DFT results

With r²SCAN, we obtain for monoclinic HfZr5C5 (Cm, No. 8) a G of 151 GPa and a modulus of elasticity of 359 GPa.

Calculations on cubic Ti3Sn (Pm-3m, No. 221) with r²SCAN yield a G of 49 GPa and a modulus of elasticity of 128 GPa.

With r²SCAN, we obtain for Ti5Si4 (Pnma) a G of 102 GPa and a modulus of elasticity of 249 GPa. Experimentally, Ti5Si4 (P41212) has a Young's modulus of 241 GPa (polycrystal, nanoindentation at 50 mN).

With r²SCAN, we obtain for orthorhombic MgCoSi2 (Cmcm, No. 63) a G of 72 GPa and a modulus of elasticity of 179 GPa.

With r²SCAN, we obtain for wolframite InTaO4 (P2/c) a G of 76 GPa and a modulus of elasticity of 202 GPa.

Calculations on orthorhombic YNiSi (Pnma, No. 62) with r²SCAN yield a G of 66 GPa and a modulus of elasticity of 167 GPa.

With r²SCAN, we obtain for tetragonal TiTaC2 (P4/mmm, No. 123) a G of 229 GPa and a modulus of elasticity of 550 GPa.

With r²SCAN, we obtain for cubic Pb2Y2O7 (Fd-3m, No. 227) a G of 79 GPa and a modulus of elasticity of 202 GPa.

With r²SCAN, we obtain for cubic HfMoTc2 (Fm-3m, No. 225) a G of 116 GPa and a modulus of elasticity of 300 GPa.

With r²SCAN, we obtain for cubic MgNi4Ga3 (Im-3m, No. 229) a G of 53 GPa and a modulus of elasticity of 144 GPa.

With r²SCAN, we obtain for triclinic KOs2O6 (P-1, No. 2) a G of 60 GPa and a modulus of elasticity of 150 GPa.

Calculations on rhombohedral CoNiSi4 (R-3m, No. 166) with r²SCAN yield a G of 88 GPa and a modulus of elasticity of 228 GPa.

With r²SCAN, we obtain for cubic TiTa3C4 (Pm-3m, No. 221) a G of 235 GPa and a modulus of elasticity of 568 GPa.

Calculations on monoclinic CuScSe2 (C2/m, No. 12) with r²SCAN yield a G of 34 GPa and a modulus of elasticity of 86 GPa.

With r²SCAN, we obtain for monoclinic TlIn5S6 (P21/m, No. 11) a G of 19 GPa and a modulus of elasticity of 49 GPa.

With r²SCAN, we obtain for trigonal HgNb6Te8 (P-3, No. 147) a G of 43 GPa and a modulus of elasticity of 105 GPa.